| compound | symmetry | case | functional | remark | result | observed |
|---|---|---|---|---|---|---|
| AlIn₂Ga₂N₅ | Immm | - | hybrid DFT (HSE06) | - | calculated smallest valence-to-conduction band gap at the same k-point 2.234 eV | - |
| Zr₅Se₄ | I4/m | -1% axial strain in the [110] direction | PET-MAD-S 1.6 (machine-learned potential) | - | atomic volume 22.3 Å³ per atom | - |
| LiAlPb₂O₆ | P-31m | - | DFT (r2SCAN) | - | me* 0.11 m_0 | - |
| Co₄Al₃Ge | Pmmm | -2% axial strain in the [001] direction | DFT (r2SCAN) | - | net magnetic moment μ 0.22 μB per atom | - |
| MgSn₂ZnTe₄ | Pmm2 | - | AM05 | - | calculated band gap 0.18 eV | - |
| Ga₇P₂As₂Sb₃ | R3m | - | MACE-MPA-0 (machine-learned potential) | - | atomic volume 25.4 Å³ per atom | - |
| ZnTe | P-3m1 | - | rev-vdW-DF2 | - | calculated band gap 0.73 eV | ZnTe (zincblende, F-43m): band gap 2.28 eV (300 K) |
| ordered LaP₀.₅As₀.₅ | P4/mmm | - | PBEsol+D3 | - | E_form -1.53 eV/atom | - |
| Zr₃Ti₃GaBi₂ | P-62m | (0001) biaxial strain, ε = +1.6% | DFT (r2SCAN) | - | unit-cell parameter a 7.464 Å; c lattice constant 3.944 Å; calculated density 7.897 g/cm³; mean nearest-neighbour (NN) spacing 2.778 Å; shortest Bi–X distance (X in the first shell) 2.967 Å; maximum first-shell bond length around bismuth 3.040 Å | - |
| W₅Al₂C₃ | R-3m | - | DFT-PBEsol | - | atomic volume 12.6 Å³ per atom | - |
| Mg₄InSe₅ | I4/mmm | - | rSCAN | - | near-Fermi-level density of states (DOS, window half-width ≈ 0.2 eV) 0.059 states/eV per atom | - |
| C₆H₆In₂Cl₂Se₄ | P-1 | external pressure of 1 GPa | rVV10 | - | me* 0.94 m_0 | - |
| La₄AsSe₇ | P-4m2 | - | SG4 | - | near-Fermi-level density of states (DOS, window half-width ≈ 0.4 eV) 0.176 states/eV per atom | - |
| BaZrN₂ | P4/nmm | -1.5% axial strain in the [001] direction | DSH | - | calculated band gap 2.30 eV | unstrained BaZrN2 (P4/nmm): band gap 1.97 eV (polycrystal, optical absorption edge) |
| CsNaMgPb | Ama2 | -1.5% uniaxial strain along [001] | DFT (r2SCAN) | - | atomic volume 41.4 Å³ per atom | - |
| Cd3Hg2S4Se | I-4m2 | - | DFT-PBEsol | - | atomic volume 25.8 Å³ per atom | - |
| Co₅Ti₆ | Immm | - | DFT (r2SCAN) | - | bulk modulus B 170 GPa | - |
| ScZrFeGe2 | C2/m | - | AM05 | - | calculated band gap 0.00 eV | - |
| PtAgRu₆ | P4/mmm | - | BEEF-vdW | - | near-Fermi-level density of states (DOS, window half-width ≈ 0.2 eV) 1.423 states/eV per atom | - |
| SnIn₂GeP₄ | Fmm2 | (001) biaxial strain, ε = -1.5% | PET-OMAD-S (machine-learned potential) | - | atomic volume 23.6 Å³ per atom | - |
| W₄Ta₃Mo₉ | Pm-3m | (110) biaxial strain, ε = +0.8% | DFT (r2SCAN) | - | near-Fermi-level density of states (DOS, window half-width ≈ 0.4 eV) 0.428 states/eV per atom; strain energy Es 2.353 meV per atom; mean biaxial stress (tension positive) 3.252 GPa | - |
| Nb7Mo | P4/mmm | +1.5% biaxial strain in the (110) plane | PET-MAD-S 1.6 (machine-learned potential) | - | strain energy Es 2.167 meV per atom; mean biaxial stress (tension positive) 1.445 GPa | - |
| NbO₂ | Fmm2 | - | DFT (LDA) | - | near-Fermi-level density of states (DOS, window half-width ≈ 0.2 eV) 0.523 states/eV per atom; Fermi-surface average of vF 2.744 10⁵ m/s | - |
| Zr₄ZnCdC | P-1 | - | MACE-MPA-0 (machine-learned potential) | - | Voigt–Reuss–Hill shear modulus 42.68 GPa; polycrystalline Young's modulus (Hill) 111.4 GPa; polycrystalline Poisson's ratio ν (Hill average) 0.306; longitudinal acoustic velocity (polycrystalline average) 4.706 km s⁻¹; S-wave velocity of the polycrystalline material 2.490 km s⁻¹; ΘD (elastic) 309.9 K | - |
| Ga₇AlSe₅S₃ | P3m1 | shear strain of +4.5% between the [1-100] and [11-20] directions | rev-vdW-DF2 | doubtful | me* 0.41 m_0 | - |
| Ni₅In₃ | Cmmm | (010) biaxial strain, ε = -0.8% | DFT (r2SCAN) | - | maximum first-shell bond length around nickel 2.827 Å; out-of-plane strain ε⊥ for the (010) orientation 0.872 % | - |
| Nb₂Se₃ | P2₁/m | (100) biaxial strain, ε∥ = +3.6%, ε⊥ = 0 | hybrid DFT (HSE06) | - | calculated band gap 0.00 eV | unstrained Nb2Se3 (P21/m): band gap 0 eV (a metal, no gap) |
| MgNi₂Te₃ | P6₃22 | - | WC | - | near-Fermi-level density of states (DOS, window half-width ≈ 0.4 eV) 0.630 states/eV per atom | - |
| Heusler MnNi₂Sb | - | - | LDA (VWN) | - | near-Fermi-level density of states (DOS, window half-width ≈ 0.2 eV) 0.556 states/eV per atom; Fermi-surface average of vF 4.519 10⁵ m/s; DOS spin polarization near EF -8.87 %; max. atomic spin moment ms 3.404 Bohr magnetons | - |
| AuCu3-type PuAl₃ | - | - | DFT (LDA) | - | near-Fermi-level density of states (DOS, window half-width ≈ 0.4 eV) 1.067 states/eV per atom; max. atomic spin moment ms 4.743 Bohr magnetons | - |
| Rb₂PdSSe | Imm2 | - | DFT (r2SCAN) | - | calculated band gap 1.19 eV | - |
| C6N6O3 | P21/c | at 6 GPa | HSE06+D3(BJ) | - | atomic volume 10.4 Å³ per atom | C6N6O3 (P21/c) at ambient pressure: volume 13.90 Å³/atom (293 K, diffraction) |